{"formula": "PtZnF6", "sg": "R-3", "xc": "DFT (r2SCAN)", "volume per atom [A^3/atom]": 12.3, "measured": "volume = 12.37 Å³/atom (diffraction)"}
{"formula": "GaInBr6", "sg": "C2, #5", "xc": "SCAN", "remark": "doubtful", "electron effective mass m* [m0]": 1.11}
{"formula": "TiHfTe6", "sg": "Pm, #6", "xc": "HSE06+D3(BJ)", "formation energy from the elements [eV/atom]": -0.69}
{"formula": "NiRb2Br5", "sg": "I4mm, #107", "case": "keeping the Cs2NiBr5 lattice", "xc": "DFT (r2SCAN)", "max. atomic spin moment m_s [Bohr magnetons]": 0.913}
{"formula": "MoWTaHf", "sg": "Cmm2, #35", "xc": "hybrid DFT (HSE06)", "DOS near E_F (about ±0.2 eV) [states/eV per atom]": 0.742, "Fermi-surface average of v_F [10⁵ m/s]": 5.286}
{"formula": "Ba4PI4Br", "sg": "C2/m, #12", "xc": "DFT (r2SCAN)", "shortest I nearest-neighbour distance [angstrom]": 3.407, "longest I bond length in the first coordination shell [angstrom]": 3.634}
{"formula": "AlCsS2", "sg": "C2/c, #15", "xc": "DFT-PBEsol", "remark": "without LO-TO splitting", "highest Γ-point phonon frequency [cm⁻¹]": 518}
{"formula": "ZrMg2O4", "sg": "Pbam, #55", "xc": "DFT (r2SCAN)", "formation energy from the elements [eV/atom]": -3.19}
{"formula": "Be2MgSeS2", "sg": "Cc, #9", "case": "under uniaxial strain of +1.2% in the [001] direction", "xc": "PBE0-1/3+SOC", "volume per atom [A^3/atom]": 17.8}
{"formula": "Zr3VO", "sg": "Pm-3m", "xc": "PET-OMat-S (machine-learned potential)", "compression modulus [GPa]": 115}
{"formula": "In4Al3P6Bi", "sg": "Cm", "xc": "r²SCAN+D3(BJ)-ATM", "computed direct band gap [eV]": 0.951}
{"formula": "A-type Y2O3", "case": "+1.8% shear, axes [0001] and [11-20]", "xc": "r²SCAN+D3(BJ)", "remark": "without LO-TO splitting", "highest Γ-point phonon frequency [cm⁻¹]": 513, "measured": "unstrained Y2O3 (Ia-3): highest zone-centre phonon = 592 cm⁻¹ (powder, Raman)"}
{"formula": "AlN", "sg": "P42/mnm, #136", "case": "under uniaxial strain of -1.5% in the [110] direction", "xc": "HSE06+BSE", "n(589 nm) with excitonic effects": 2.173, "measured": "unstrained AlN (P63mc): refractive index = 2.19 (at 589 nm)"}
{"formula": "Al3GaN3As", "sg": "Cm, #8", "case": "under 8 GPa pressure", "xc": "hybrid DFT (HSE06)", "computed energy gap [eV]": 0.00}
{"formula": "MgK2H3F", "sg": "Immm, #71", "case": "under biaxial strain of +1% in the (001) plane", "xc": "DFT-PBEsol", "volume per atom [A^3/atom]": 15.6}
{"formula": "GaAg2BO4", "sg": "I-4, #82", "case": "under biaxial strain of -0.75% in the (001) plane", "xc": "N12-SX", "computed direct band gap [eV]": 2.367, "energy relative to the unstrained structure [meV atom⁻¹]": 0.617, "average of the two in-plane principal stresses (tension taken as positive) [GPa]": -1.000}
{"formula": "Ga2TiMg", "sg": "P4/mmm, #123", "xc": "PET-MAD-S 1.6 (machine-learned potential)", "min. optical phonon freq. at Γ (imag. as negative) [cm⁻¹]": 128.2}
{"formula": "AlZnMgBa", "sg": "F-43m, #216", "case": "under 1.5 GPa pressure", "xc": "DFT-PBEsol", "volume per atom [A^3/atom]": 24.0}
{"formula": "In4SbPBi2", "sg": "I-4, #82", "case": "under biaxial strain of +3% in the (001) plane, other dimensions fixed", "xc": "DFT (r2SCAN)", "remark": "without LO-TO splitting", "highest Γ-point phonon frequency [cm⁻¹]": 263}
{"formula": "LaCsS2", "sg": "P63/mmc, #194", "xc": "DFT-PBEsol", "shear modulus (VRH average) [GPa]": 21.07, "E_Hill [GPa]": 53.76, "elastic modulus C11 [GPa]": 71.00, "elastic modulus C12 [GPa]": 27.34, "elastic modulus C13 [GPa]": 24.14}
{"formula": "MoZr2S6", "sg": "C2/m, #12", "xc": "rVV10", "formation energy from the elements [eV/atom]": -1.30}
{"formula": "PtTiS2Se2", "sg": "P3m1, #156", "case": "-3% uniaxial deformation along [1-100], cell otherwise fixed", "xc": "HSE06+D3(BJ)", "energy relative to the unstrained structure [meV atom⁻¹]": 9.388, "longitudinal stress in uniaxial tension (+) or compression (−) [GPa]": -5.296}
{"formula": "Ti2SSeTe2", "sg": "P3m1, #156", "xc": "mTASK", "remark": "doubtful: so small a gap may close between the k-points", "computed energy gap [eV]": 0.03}
{"formula": "Al3GaP2As2", "sg": "Amm2", "case": "+1.6% uniaxial strain along [100], other dimensions held", "xc": "DFT-PBEsol", "energy relative to the unstrained structure [meV atom⁻¹]": 2.450, "longitudinal stress in uniaxial tension (+) or compression (−) [GPa]": 2.248}